Computed values

Calculations on SnCd2Se2Te (P-3m1) with SevenNet-l3i5 (machine-learned potential) yield a wavenumber of the lowest-lying optical phonon at the Brillouin zone centre (negative if imaginary) of -40.59 cm^-1.

With PET-OMat-S (machine-learned potential), we obtain for cubic Ag3CdNiSe4 (P-43m) (-0.5% uniaxial strain along [001]) a mean atomic volume of 25.3 Å3/atom.

Calculations on tetragonal GaPb2 (I4/mmm) with GGA-PBEsol yield a ΔHf of 0.05 eV per atom.

With CHGNet 0.3.0 (machine-learned potential), we obtain for cubic CdMg3 (Pm-3m) (+0.8% uniaxial strain along [001]) a strain energy of 0.055 meV per atom and a tension-positive uniaxial stress of 0.107 GPa.

With SevenNet-0 (machine-learned potential), we obtain for rhombohedral Cs2O3SSc2 (R-3m) a mean atomic volume of 27.6 Å3/atom.

Calculations on monoclinic Co2OSSb2 (Pm) (-1.5% biaxial strain in the (010) plane) with GGA-PBE yield a strain energy of 4.704 meV per atom and an average in-plane stress (tensile positive) of -3.156 GPa.

Calculations on orthorhombic Mo3NbSe8 (Pmm2) with r2SCAN+D3(BJ) yield an a of 3.345 angstrom, a cell length b of 12.86 angstrom, a lattice constant c of 5.794 angstrom, a density of 6.747 g/cm3, an average nearest-neighbor distance of 2.537 angstrom and a shortest bond length from Nb to its first coordination sphere of 2.562 angstrom.

With EAM (force field), we obtain for CoNiAl5 (Cm) a mean atomic volume of 15.0 Å3/atom.

With LDA, we obtain for MnP-type PtGe (Pnma) (+2.25% biaxial strain in the (001) plane) a maximum first-shell bond length around platinum of 2.995 angstrom and an out-of-plane strain normal to (001) of -2.462 %.

With MACE-MPA-0 (machine-learned potential), we obtain for trigonal Pb4SSeTe2 (P3m1) an elastic tensor component C11 of 29.95 GPa, an elastic tensor component C12 of 36.08 GPa, an elastic tensor component C13 of 11.67 GPa, an elastic tensor component C33 of 40.87 GPa and an elastic tensor component C44 of 7.61 GPa.

With PW91, we obtain for phenacite-type Ge3N4 (+2.4% biaxial strain in the (0001) plane, other dimensions held) a me* of 0.21 m_e.

Calculations on monoclinic LaLuO8Ta2 (C2) with HSE06@PBE yield a theoretical bandgap of 5.90 eV.

Calculations on rhombohedral InSbSe2Te (R3m) (on the lattice of BiSbSe2Te) with LDA yield a theoretical min. direct gap of 0.913 eV.

Calculations on triclinic BrMoTe4 (P-1) (at 2 GPa) with LDA (remark: doubtful) yield a me* of 0.36 m_e.

With PET-MAD-S 1.6+D3(BJ) (machine-learned potential), we obtain for monoclinic B2GaInN6Sc2 (C2) a wavenumber of the lowest-lying optical phonon at the Brillouin zone centre (negative if imaginary) of -38.89 cm^-1.

With GGA-PBE, we obtain for W4N3 (I4/mmm) (on the lattice of Nb4N3) a N(E) within ~0.2 eV of EF of 0.858 states/eV per atom.

With GGA-PBE, we obtain for InGaN2 (P4/mmm) (on the lattice of InScN2) (remark: doubtful) a N(E) within ~0.2 eV of EF of 0.133 states/eV per atom.

Calculations on trigonal GeO8Si2Sn (P3) with r²SCAN (remark: doubtful) yield a hole conductivity effective mass (directional harmonic mean) of 2.618 m_e.

Calculations on orthorhombic IrMoO5 (Amm2) (-2.4% biaxial strain in the (001) plane) with r²SCAN yield a maximum first-shell bond length around iridium of 2.055 angstrom and an out-of-plane strain normal to (001) of 1.103 %.

With SevenNet-0+D3(BJ) (machine-learned potential), we obtain for γ-InSe (R3m) an incompressibility of 24 GPa. Experimentally, it has a bulk modulus of 34.6 GPa (the Reuss average, a lower bound, from the elastic constants).

With AM05, we obtain for tetragonal Br2ClCsPb (P4/mmm) a wavenumber of the lowest-lying optical phonon at the Brillouin zone centre (negative if imaginary) of -40.88 cm^-1.

With PET-OMAD-S (machine-learned potential), we obtain for trigonal Al3AsP2 (P3m1) an elastic tensor component C44 of 35.06 GPa, a polycrystalline Poisson's ratio ν (Hill average) of 0.281, an estimated Vickers hardness (empirical correlation) of 6.029 GPa, a longitudinal sound speed in the polycrystalline material of 6.800 km/s, an aggregate shear-wave velocity VS of 3.751 km/s and a θD from elastic constants of 449.3 K.

Calculations on Cs3Rb2Br2I3 (I4/mmm) (+1.6% uniaxial strain along [001]) with GGA-PBE yield a me* of 0.35 m_e.

Calculations on monoclinic Pb2Se6SnZr (Cm) with mBJ yield a hole conductivity effective mass (directional harmonic mean) of 1.229 m_e.